Computed values

formula	space group	case	method	remark	result	measured
InAg2	Cm, no. 8	-	r2SCAN	-	wavenumber of the lowest-lying optical phonon at the Brillouin zone centre (negative if imaginary) 56.33 cm^-1	-
ruthenium(VIII) oxide	C2/c, no. 15	P = 6 GPa	DD-PBE0	-	calculated VBM–CBM gap 4.35 eV	-
CaMnF6	R-3	-	TM	-	maximum spin magnetic moment on a single atom 2.670 μB	-
B2NP	P3m1	+3% biaxial strain in the (11-20) plane, other dimensions held	r2SCAN	-	calculated VBM–CBM gap 0.63 eV	-
TlRbI2	R3m, no. 160	-	DD-r2SCANH	-	calculated E_g^dir 4.739 eV	-
AlIn2YN4	Cmmm, no. 65	-	r2SCAN	doubtful: two programs disagree under PBEsol	direction-averaged hole mass m_h (harmonic mean) 0.466 m0	-
CuLaP2	I-4m2, no. 119	-	PBEsol+SOC	-	density of states N(E) averaged over approximately E_F ± 0.2 eV 0.219 states/eV per atom	-
In2Al2PAsSb2	Cm, no. 8	uniaxial [100] strain of -1.5%	r2SCAN+SOC	-	volume per atom 27.8 Å^3/atom	-
Mo2MgO4	Fd-3m, no. 227	P = 3 GPa	PET-OMAD-S (machine-learned potential)	without LO-TO splitting	maximum zone-center phonon frequency (no LO-TO splitting) 753 cm^-1	-
Ba2SbAsO7	Imma, no. 74	-	r2SCAN	-	mass density 6.346 g/cm^3; mean distance to the closest neighbouring atom 2.020 angstrom; cell parameter a 7.546 angstrom; lattice parameter b 10.37 angstrom; c-axis lattice parameter 7.803 angstrom; mean bond length at the Sb site for 6-fold coordination 2.026 angstrom	-
CsCl-type calcium monotelluride	-	P = 1.5 GPa	TASK	-	calculated VBM–CBM gap 1.01 eV	CaTe (Fm-3m) at ambient pressure: optical gap = 4.1 eV
Ru3MoGe2	P4/mmm, no. 123	-	r2SCAN	-	formation energy from the elements -0.13 eV per atom	-
Ir2Zr2Ca	I4/mmm, no. 139	-	LDA	-	density of states N(E) averaged over approximately E_F ± 0.2 eV 0.732 states/eV per atom	-
ZnPd2Y3	P4/mmm, no. 123	-	HSE06	-	formation energy from the elements -0.82 eV per atom	-
GaY2Sc3N6	P3m1, no. 156	-	PET-MAD-S 1.6 (machine-learned potential)	-	volume per atom 14.4 Å^3/atom	-
In2Ag2SeSTe2	P1, no. 1	-	r2SCAN+rVV10	doubtful: it includes the strain energy of another functional's geometry	formation energy from the elements -0.42 eV per atom	-